Simulation summary

B3 Ga1 P4 [P-43m] / SCAN (remark: doubtful: it includes the strain energy of another functional's geometry) / excess enthalpy over a mechanical mixture of F-43m BP and F-43m GaP 224.8 meV atom⁻¹
hexagonal lanthanum oxysulphide [P-3m1] / PBEsol / harmonic mean of the directional hole effective masses 1.548 m0
C1 Li1 [Immm], pressurized to 4 GPa / r2SCAN / unit-cell parameter a 3.482 Å / length of lattice vector b 4.738 Å / crystal density 1.475 g cm⁻³ / average nearest-neighbor distance 1.692 Å / shortest center-to-vertex distance in the C coordination polyhedron 1.248 Å / longest C bond length in the first coordination shell 1.248 Å; vs experimental value: C1 Li1 (Immm): a = 3.656, b = 4.834, c = 5.442 Å (single crystal, powder X-ray diffraction, on the paper's own axes); C1 Li1 (orthorhombic, Immm) at ambient pressure: density = 1.3 g/cm³
Al2 As1 In1 P2 [I-4m2] / GFN1-xTB (tight binding) / softest optical mode frequency at q = 0 (negative if unstable) 58.73 cm⁻¹
La1 Ni2 Si2 [I4/mmm] / PBE / N(E) within ~0.2 eV of EF 0.778 states/eV per atom
Na2F [P-3m1] / r2SCAN / ab-plane electron-phonon resistivity at 300 K 3.330 micro-ohm cm / mean free path le of conduction electrons at 300 K 57.83 nm
vacancy-ordered double perovskite cesium titanium(IV) chloride, -0.8% biaxial strain parallel to (001) / PBE / energy relative to the unstrained structure 0.189 meV atom⁻¹ / average in-plane normal stress (+ tensile, − compressive) -0.117 GPa
fcc Ca [Fm-3m] / r2SCAN / ρ(300 K) 5.9 micro-ohm cm; vs experimental value: resistivity = 3.42 μΩ cm (298 K)
β-strontium carbodiimide, +1.6% biaxial strain parallel to (0001) / HSE06@PBE / computed Eg (direct) 5.294 eV
perovskite potassium zinc trifluoride / PBEsol / computed Eg (direct) 5.446 eV
3C-SiC [F-43m], -3.6% biaxial strain in the (001) plane / revTPSS / harmonic mean of the directional hole effective masses 0.530 m0 / energy relative to the unstrained structure 38.89 meV atom⁻¹ / average in-plane normal stress (+ tensile, − compressive) -17.53 GPa; vs experimental value: unstrained SiC (3C, F-43m): hole mass = 0.45 m_e
zinc blende beryllium selenide, -1.2% uniaxial strain parallel to [110] / PBEsol / crystal density 4.361 g cm⁻³ / average nearest-neighbor distance 2.211 Å / shortest center-to-vertex distance in the Se coordination polyhedron 2.211 Å / longest Se bond length in the first coordination shell 2.220 Å / mean transverse strain ε_trans 0.255 %; vs experimental value: unstrained BeSe (sphalerite, F-43m): density = 4.315 g/cm³
B3 magnesium telluride / HSE06@PBE / computed bandgap 3.24 eV; vs experimental value: band gap = 3.6 eV
K4HF3 [Pm-3m] / PET-OMAD-S (machine-learned potential) / Hill shear modulus 15.77 GPa / VRH-averaged elastic modulus E 39.35 GPa / frequency of the highest optical mode at Γ in the computed cell 653.6 cm⁻¹ / excess enthalpy over a mechanical mixture of Fm-3m KF and Fm-3m KH 3.317 meV atom⁻¹ / Poisson's ratio (Voigt–Reuss–Hill average) 0.247 / polycrystalline P-wave velocity 4.504 km/s
Ni1 Pd1 Si4 [P4/mmm] / MACE-MPA-0 (machine-learned potential) / Hill shear modulus 22.35 GPa / VRH-averaged elastic modulus E 63.64 GPa / C11 175.4 GPa / C12 113.0 GPa / C13 121.7 GPa / C33 188.3 GPa
Hf2 Ir1 [I4/mcm] / LDA / volume 18.8 Å³/atom
wurtzite beryllium monosulfide / PBE / volume 14.5 Å³/atom
C2 Hf1 Si1 [P3m1] / PBEsol / electron band mass 0.34 m0
Al1 As2 Sc1 [P3m1] / HSE06 / computed bandgap 2.26 eV
TiTaW2 [P4/mmm] / PBEsol / C13 192.2 GPa / C33 318.9 GPa / C44 65.37 GPa / orientationally averaged unscreened plasma frequency 8.035 eV / unscreened plasma energy in the basal plane 7.940 eV / bare c-axis plasma frequency ωp,c 8.220 eV
As2 C1 Li2 [I4/mmm] / WC / softest optical mode frequency at q = 0 (negative if unstable) 44.18 cm⁻¹
Zr2CN [P4/mmm] / PBEsol / volume 12.3 Å³/atom
La2O2Te [I4/mmm], +1.5% biaxial strain in the (001) plane / PBE (remark: doubtful) / harmonic mean of the directional hole effective masses 0.519 m0
θ-tantalum(III) nitride [P-6m2], pressurized to 3 GPa / PBEsol / volume 10.5 Å³/atom; vs experimental value: TaN (P-6m2) at ambient pressure: volume = 10.78 Å³/atom (diffraction)
rutile SnO2 [P42/mnm], -1.6% biaxial strain in the (001) plane / rigid-ion Morse (force field) / volume 11.7 Å³/atom; vs experimental value: unstrained SnO2 (P42/mnm): volume = 11.92 Å³/atom (diffraction)
half-Heusler TaCoSn [F-43m] / PBEsol / C44 81.18 GPa / Poisson's ratio (Voigt–Reuss–Hill average) 0.282 / polycrystalline P-wave velocity 5.120 km/s / aggregate shear-wave velocity VS 2.821 km/s / elastic-constant Debye temperature TD 363.8 K
tetragonal barium molybdate(VI), pressurized to 6 GPa / PBEsol / C33 102.4 GPa / C44 31.58 GPa / Poisson's ratio (Voigt–Reuss–Hill average) 0.360 / polycrystalline P-wave velocity 4.800 km/s / aggregate shear-wave velocity VS 2.242 km/s / elastic-constant Debye temperature TD 304.1 K; vs experimental value: BaMoO4 (I41/a) at ambient pressure: Debye temperature = 295 K (calorimetric, relaxation calorimetry at very low temperatures)
C1 N3 Zr4 [Pm-3m] / PBE / N(E) within ~0.2 eV of EF 0.291 states/eV per atom
B2 TiRu / LAK / volume 15.0 Å³/atom; vs experimental value: volume = 14.42 Å³/atom (diffraction)
C2 Hf1 Nb1 [P-6m2] / r2SCAN / out-of-plane (c-axis) ρλ product 19.10 10⁻¹⁶ Ω m²
antifluorite disodium selenide [Fm-3m], +3% axial strain along [001] at fixed cross-section / HSE06+D3(BJ) / computed Eg (direct) 2.916 eV
SrCd [Pm-3m] / PET-OMat-S (machine-learned potential) / heat of formation -0.34 eV atom⁻¹